[DFT-PBEsol] Hf2 S6 Sn1, neutral S vacancy defect (Vac_S) (next to 1 Hf and 2 Sn) in a sheet, 27-atom cell: thickness between the outermost atoms = 3.335 Å, average outward movement of the atoms coordinating the defect site = 0.094 Å, max. displacement of host atoms = 0.501 Å
[hybrid DFT (HSE06)] Bi1 S2 Sb1 Se1, freestanding sheet: CBM depth below vacuum = 5.01 eV
[DFT-PBE] ordered Si1.25Ge1.75N4 (space group P1), neutral N vacancy defect (Vac_N) (site 16 of 16), 28-atom cell (remark: doubtful): net magnetic moment of the simulation cell (spin only) = 0.332 Bohr magnetons, maximum local spin moment = 0.082 Bohr magnetons
[DFT-PBE] AuGaAl (space group I-4m2), Ag substituting for Au, under +4.5% of biaxial strain in the (001) plane, 12.5% Ag: electronic density of states near the Fermi level (within about 0.4 eV) = 0.301 states/eV per atom
[DFT-PBEsol] Al1 C2 V1 (space group P63mc), neutral Al vacancy defect (Va_Al), 32-atom cell (remark: doubtful: the moment doesn't fit the electron count, so bands are partly filled on this k-mesh): net magnetic moment of the simulation cell (spin only) = 1.999 Bohr magnetons, maximum local spin moment = 0.194 Bohr magnetons
[r2SCAN+D4] brucite MgH2O2 (space group P-3m1) (remark: doubtful: it includes the strain energy of another functional's geometry): E_form = -1.93 eV/atom [expt.: formation enthalpy = -924.7 kJ/mol (trigonal, 298 K)]
[MACE-MPA-0+D3(BJ) (machine-learned potential)] H1 Li1 O1 (space group P4/nmm): average volume per atom = 8.9 Å^3/atom [expt.: volume = 9.08 Å³/atom (diffraction)]
[DFT (LDA)] (11-20) ordered Cd0.5Zn0.5S surface (space group R3m), 5.9 Å film: CBM depth below vacuum = 4.23 eV
[PBE+D3(BJ)] (100) Ag1 Au1 Cu2 Sn2 surface (space group I4mm), 4.1 Å film: work function = 4.27 eV
[DFT-PBE] In6 S1 Se2 Te3, freestanding sheet (remark: doubtful): CBM depth below vacuum = 4.19 eV
[HSE06@PBE] (001) alpha-cristobalite SiO2 surface, 21.1 Å film: calculated direct gap Eg,dir = 5.777 eV [expt.: bulk SiO2 (P42/mnm): optical gap = 8.75 eV (single crystal, 290 K, optical absorption threshold)]
[DFT-PBEsol] BaPtSi3 (space group I4mm), (100) surface, 4.4 Å film (remark: doubtful): electronic density of states near the Fermi level (within about 0.2 eV) = 0.570 states/eV per atom